ordered PbS0.5Se0.5 (space group R-3m), biaxially strained by +4.5% in the (0001) plane, cell otherwise fixed
functional: DFT-PBEsol
remark: without LO-TO splitting
highest phonon wavenumber at q = 0 (without LO–TO splitting): 166 cm-1

SnGeSi4 (space group Imm2)
functional: DFT-PBEsol
remark: without LO-TO splitting
highest phonon wavenumber at q = 0 (without LO–TO splitting): 458 cm-1

LiBeAs (space group P4/nmm), +2% uniaxial strain along [100], other dimensions held
functional: PET-OMat-S (machine-learned potential)
remark: without LO-TO splitting
highest phonon wavenumber at q = 0 (without LO–TO splitting): 544 cm-1

2H-Ge, biaxially strained by -3% in the (0001) plane, cell otherwise fixed
functional: Tersoff (force field)
remark: without LO-TO splitting
highest phonon wavenumber at q = 0 (without LO–TO splitting): 360 cm-1
lab value: unstrained Ge (4-layer polytype, P63/mmc): highest zone-centre phonon 299 cm⁻¹ (powder, Raman)